| Crystal | Space group | measured | Theory | net spin moment [μB per atom] |
|---|---|---|---|---|
| MnNiSi | Pnma | net moment 0.873 μB/atom | optB88-vdW | 0.89 |